We ran r2SCAN on Hf₃TiO₈ [P4̄3m] (remark: doubtful: two programs disagree under PBEsol) and found that its ε(0) is 29.
We ran MACE-MPA-0 (machine-learned potential) on TiNbCN [P4/mmm] (remark: without LO-TO splitting) and found that its maximum zone-center phonon frequency (no LO-TO splitting) is 525 cm-1.
We ran MS2 on Zr₃Bi [P6₃/mmc] (remark: doubtful: it includes the strain energy of another functional's geometry) and found that its formation enthalpy is -0.3 eV per atom.
When Co₂CuAl [P4/mmm] is calculated with EAM (force field), the GH is 39.07 GPa, the polycrystalline Young's modulus (Hill) is 105.0 GPa, the Poisson's ratio (Voigt–Reuss–Hill average) is 0.344, the vL (polycrystal) is 4.846 km/s, the polycrystalline transverse sound velocity is 2.364 km/s and the θD from elastic constants is 341.8 K.
We ran LAK on Pb₂SnTiO₆ [P4mm] and found that its computed minimum direct band gap is 2.895 eV.
We ran HSEsol on a sheet of NaSbSeTe and found that its ionization potential is 4.8 eV.
When HfTiMo₂C₄ [C2/m] is calculated with vdW-DF2, the density of electronic states g(E) within roughly 0.2 eV on either side of the Fermi level is 0.341 states/eV per atom.
When CsRbCl₂ [P4/mmm] is calculated with PBEsol (remark: without LO-TO splitting), the maximum zone-center phonon frequency (no LO-TO splitting) is 130 cm-1.
We ran PET-MAD-S 1.6 (machine-learned potential) on wurtzite SiGe [P6₃mc] and found that its GH is 49.00 GPa, its polycrystalline Young's modulus (Hill) is 122.1 GPa, its E − E(P3m1) is 18.43 meV atom⁻¹, its Poisson's ratio (Voigt–Reuss–Hill average) is 0.246, its Vickers hardness HV from an empirical formula is 7.399 GPa and its vL (polycrystal) is 6.104 km/s.
When La₃TiAl₂O₉ [P4/mmm] is calculated with r2SCAN, the density of electronic states g(E) within roughly 0.4 eV on either side of the Fermi level is 0.159 states/eV per atom, the degree of spin polarisation around EF is 47.82 % and the largest local magnetic moment (spin contribution) is 0.562 μ_B.
When In2O3 [Pbcn] is calculated with PBEsol, the computed band gap Eg is 0.6 eV. In experiments on In2O3 (cubic, Ia-3), the band gap is 2.8 eV (direct).
When W₃VSe₆Te₂ [P3m1] is calculated with PBE+D3(BJ), the density of electronic states g(E) within roughly 0.4 eV on either side of the Fermi level is 0.174 states/eV per atom, the degree of spin polarisation around EF is -25.25 % and the largest local magnetic moment (spin contribution) is 0.844 μ_B.
When W2Se3Te [P3m1] (at 8 GPa) is calculated with rev-vdW-DF2, the volume change is -10.84 %.
We ran SevenNet-0 (machine-learned potential) on Cs₂PbHgBr₆ [P4/mmm] (remark: without LO-TO splitting) and found that its maximum zone-center phonon frequency (no LO-TO splitting) is 134 cm-1.
We ran HSEsol on MnZnAsF [P3m1] (pressure: 6 GPa) and found that its computed band gap Eg is 0.0 eV.
We ran GFN1-xTB (tight binding) on WSeS [P3̄m1] (remark: doubtful: it relaxed to a cell whose proportions differ from the given one's by over 8%) and found that its computed minimum direct band gap is 1.310 eV. Experiment gives WSeS (alloy, P63/mmc) an optical gap of 1.77 eV (1 layer, micro-photoluminescence peak).